First-principles data

According to HSE, Bi2TlKTe4 (R-3m, No. 166) has a calculated minimum vertical gap between the valence and conduction bands of 1.02 eV.
At the HSE level, terbium metaborate (Pca2_1, No. 29) (remark: 4f levels left out) shows a calculated minimum vertical gap between the valence and conduction bands of 7.45 eV.
According to r²SCAN, Zr2HfN4 (Fd-3m, No. 227) has a calculated minimum vertical gap between the valence and conduction bands of 1.22 eV.
According to HSE, Bi3LaGe3Se9S3 (R3c, No. 161) has a calculated minimum vertical gap between the valence and conduction bands of 2.25 eV.
According to HSE, bismuth niobate (C2/c, No. 15) has a calculated minimum vertical gap between the valence and conduction bands of 3.81 eV and a calculated SOC-corrected band gap of 3.42 eV. In experiments on BiNbO4 (P-1), the band gap is 3.36 eV (powder, diffuse reflectance). In experiments on BiNbO4 (phase not stated), the band gap is 3.5 eV.
According to HSE, TiGaBiSrO6 (Pm, No. 6) has a calculated minimum vertical gap between the valence and conduction bands of 4.54 eV.
At the HSE level, scheelite-type sodium periodate shows a calculated minimum vertical gap between the valence and conduction bands of 3.91 eV.
At the HSE level, Tl2GeTe3 (P2_1/c, No. 14) shows a calculated minimum vertical gap between the valence and conduction bands of 0.81 eV.
According to HSE, Be5PoTe4 (I-4m2) has a calculated minimum vertical gap between the valence and conduction bands of 2.59 eV.
At the HSE level, Al3CsGeSb2 (P4_2/mmc, No. 131) shows a calculated minimum vertical gap between the valence and conduction bands of 0.54 eV and a density ρ of 4.17 g cm⁻³.
At the HSE level, KYCd2Te4 (P-3m1) shows a calculated minimum vertical gap between the valence and conduction bands of 1.97 eV.
According to r2SCAN+U, RbCuO (I4/mmm) has a calculated minimum vertical gap between the valence and conduction bands of 1.87 eV.
At the HSE level, ZnRb2GeTe4 (C2/c, No. 15) shows a calculated minimum vertical gap between the valence and conduction bands of 1.23 eV and a calculated SOC-corrected band gap of 1.08 eV.
According to HSE, CuBSe2 (Pna2_1, No. 33) has a calculated minimum vertical gap between the valence and conduction bands of 2.97 eV and a density ρ of 5.66 g cm⁻³.
According to HSE, B22P3S4 (P-3m1, No. 164) has a calculated minimum vertical gap between the valence and conduction bands of 4.01 eV.
According to HSE, AlMnSi (I4mm, No. 107) has a calculated minimum vertical gap between the valence and conduction bands of 2.32 eV.